1. LaCoSi3 (space group Fmm2): r²SCAN lattice constant a 5.891 angstrom, b lattice parameter 5.893 angstrom, lattice parameter c 9.646 angstrom, mass density 5.596 g/cc, mean nearest-neighbour distance 2.439 angstrom, mean separation ⟨d⟩ between cobalt and its 5 closest neighbors 2.291 angstrom
2. LiH3SO (space group C2/m): PBEsol+D3 reciprocal of the direction-averaged inverse hole effective mass 1.299 m_0, highest phonon frequency at q = 0 for the cell used in the calculation 3537 1/cm
3. Zr2Ni2Sn (space group Cmmm): SevenNet-l3i5 (machine-learned potential) V/N 18 A^3/atom [experimental value: Zr2Ni2Sn (P4/mbm): volume 17.05 Å³/atom (diffraction)]
4. ScTiO (space group P4/nmm): MACE-MPA-0 (machine-learned potential) (remark: without LO-TO splitting) maximum zone-center phonon frequency (no LO-TO splitting) 379 1/cm
5. Ti3WC2As2 (space group P3m1): rSCAN (remark: doubtful: it includes the strain energy of another functional's geometry) heat of formation -0.8 eV atom⁻¹
6. Cs2Na2Mg4Sb3As (space group I4mm): PET-MAD-S 1.6 (machine-learned potential) heat of formation -0.7 eV atom⁻¹
7. HHgOF (space group Pnma): AM05 softest optical mode frequency at q = 0 (negative if unstable) 22.95 1/cm
8. Li2HfCl6 (space group R-3): SG4 (remark: doubtful: it includes the strain energy of another functional's geometry) heat of formation -1.8 eV atom⁻¹